Calculated properties

Formula	Space group	System	lab value	Functional	Result
RbVBr₃	P6₃/mmc	-	a = 7.408, c = 6.28 Å (diffraction)	r2SCAN meta-GGA	lattice constant a 7.454 Å; lattice constant c 6.451 Å; density 4.024 g/cm³; mean distance to the nearest neighbour 2.861 Å; shortest distance between two atoms 2.644 Å
PdPtCo₂Ge₂	P4mm	Ga_{Ge} defect (next to 4 Co, 1 Pd and 4 Pt), 1/8 substitution	-	DFT (PBEsol)	density of states within about 0.4 eV of the Fermi level 0.962 states/eV per atom; spin polarisation near the Fermi level -45.17 %; net spin moment of the cell 4.87 μB; largest spin moment on one atom 0.811 μB